Formula	Space group	Case	observed	Functional	Result
HfZr3O8	R-3m	-	-	LDA	mh* (harmonic average over directions) 0.714 m₀
VW2Ge3Si3	Cm	(001) biaxial strain, ε∥ = -4.5%, ε⊥ = 0	-	GGA-PBE	density of electronic states g(E) within roughly 0.2 eV on either side of the Fermi level 0.297 states/eV per atom
Ru2PtNi	P2/m	at 5 GPa	-	GGA-PBEsol	density of electronic states g(E) within roughly 0.2 eV on either side of the Fermi level 1.420 states/eV per atom; average band velocity magnitude at EF 3.181 10⁵ m/s
TaRuC2	P4/mmm	-	-	GGA-PBE	volume per atom 11 Å^3/atom
tetragonal SrHfO3	I4/mcm	-	SrHfO3 (cubic perovskite, Pm-3m): band gap 6.1 eV	HSE	theoretical E_gap 5.7 eV
HfW2N3	P2/m	-	-	PET-OMat-S (machine-learned potential)	Hill shear modulus 67.93 GPa; isotropic Young's modulus in the Voigt–Reuss–Hill (VRH) scheme 188.4 GPa; Poisson's ratio (Voigt–Reuss–Hill average) 0.386; polycrystalline longitudinal sound velocity 4.920 km/s; isotropic aggregate VS 2.117 km/s; Debye characteristic temperature from elastic data 322.8 K
monoclinic HfO2	P21/c	-	volume 11.53 Å³/atom (diffraction)	PET-MAD-S 1.6 (machine-learned potential)	volume per atom 12 Å^3/atom
cubic BaZrO3	Pm-3m	+0.8% biaxial strain in the (110) plane	-	rigid-ion Morse (force field)	elastic strain energy 1.975 meV atom⁻¹; avg. in-plane stress (+ = tension) 2.640 GPa